With DFT (r2SCAN), we obtain for monoclinic YIn2N3 (yttrium indium nitride) (C2/c, #15) (biaxial ε_∥ = -3%, (001) plane) a volume of 13 Å³/atom.
Experiment gives unstrained Ta2O5 (Pmmm) a volume of 12.73 Å³/atom (diffraction). With SevenNet-0 (machine-learned potential), we obtain for Ta2O5 (Pmmn) (-1.5% uniaxial strain along [001]) a volume of 14 Å³/atom.
With r2SCAN+D4, we obtain for orthorhombic Ag2InGaTe4 (silver indium gallium telluride) (Fmm2, #42) a volume of 32 Å³/atom.
Experimentally, LaZn (Pm-3m) has a volume of 26.37 Å³/atom (diffraction). Calculations on B2 LaZn with DFT (r2SCAN) yield a volume of 26 Å³/atom.
Calculations on rhombohedral MgGePBi (R3m, #160) (at a pressure of 4 GPa) with revPBE yield a volume of 25 Å³/atom.
Calculations on trigonal Pb4Zn4S3Te5 (P3m1, #156) with DFT-PBEsol yield a volume of 31 Å³/atom.
With DFT (LDA), we obtain for Mo2SSe2Te (P3m1) a volume of 20 Å³/atom.
With SevenNet-l3i5+D3(BJ) (machine-learned potential), we obtain for Ga2SeS (P63mc) (+1% uniaxial strain along [1-100]) a volume of 23 Å³/atom.
Calculations on rhombohedral GaAlP2 (gallium aluminum phosphide) (R3m, #160) with DFT-PBE yield a volume of 21 Å³/atom.
Calculations on InGaAlP3 (P3m1) (+2% biaxial strain in the (0001) plane) with PET-OMat-S (machine-learned potential) yield a volume of 23 Å³/atom.
With DFT-PBE, we obtain for Hf2NbTi2C5 (R3m) a volume of 11 Å³/atom.
With MACE-MPA-0 (machine-learned potential), we obtain for orthorhombic Sn2PbSi (tin lead silicide) (Pmm2, #25) (biaxial ε_∥ = -0.75%, (001) plane) a volume of 32 Å³/atom.